Computed values

PET-OMat-S (machine-learned potential) run on SrZrTe3 (P63/mmc) (remark: without LO-TO splitting) finished: ω_max(Γ) = 223 cm⁻¹
HSE06 run on Bi2STe2 (No. 166), under biaxial strain of +3.6% in the (0001) plane, other dimensions fixed finished: calculated direct gap E_g,dir = 0.347 eV; vs observed: unstrained Bi2STe2 (R-3m): band gap 0.22 eV (polycrystal, from the Seebeck coefficient against temperature)
PBE run on AlC2V (No. 156), -1% biaxial strain parallel to (0001) finished: mean density of states in a window of roughly ±0.2 eV centred on E_F = 0.203 states/eV per atom, strain energy E_s = 3.113 meV per atom, average in-plane stress (tensile positive) = -4.424 GPa
PBEsol run on BrPbS2Sb (No. 12), under uniaxial strain of +1% in the [100] direction finished: longest Pb–X distance (X = first-shell neighbor) = 2.979 Å, ⟨ε_⊥⟩ = -0.304 %